We ran DFT (PBEsol) on L12-ordered CrPt3 (-3% biaxial strain in the (110) plane) and found that its average volume per atom is 14 A^3/atom. In the lab, unstrained CrPt3 (Pm-3m) shows a volume of 14.52 Å³/atom (diffraction).
We ran optPBE-vdW on LaRu2Si (Cmcm) (at 8 GPa) and found that its average volume per atom is 18 A^3/atom.
We ran hybrid DFT (HSE06) on 87R-SiC (-2.4% biaxial strain in the (11-20) plane) and found that its average volume per atom is 10 A^3/atom. When unstrained SiC (R3m) is measured, the volume is 10.36 Å³/atom (diffraction).
We ran DFT-LDA on Hf2TiS4Se2 (P3m1) and found that its average volume per atom is 20 A^3/atom.
When Y4STe5 (C2/m) is calculated with DFT (PBEsol), the average volume per atom is 31 A^3/atom.
We ran MACE-MPA-0 (machine-learned potential) on Au7Ag2In2 (C2/m) and found that its average volume per atom is 20 A^3/atom.
We ran DFT (r2SCAN) on Sc3O (P63/mcm) and found that its average volume per atom is 18 A^3/atom.
When O (P42/mnm) (at 4 GPa) is calculated with PET-OMat-S+D3(BJ) (machine-learned potential) (remark: doubtful: it relaxed to a cell whose proportions differ from the given one's by over 8%), the average volume per atom is 14 A^3/atom.
When Cu3InSb2 (Cmcm) is calculated with DFT (r2SCAN), the average volume per atom is 19 A^3/atom.
When Sc3FeGa3Ge2 (P-62m) (-2% biaxial strain in the (10-10) plane) is calculated with DFT (r2SCAN), the average volume per atom is 16 A^3/atom.
When spinel ZnTi2O4 is calculated with DFT (PBEsol), the average volume per atom is 11 A^3/atom.
We ran DFT (r2SCAN) on BiVCl6 (R-3) and found that its average volume per atom is 25 A^3/atom.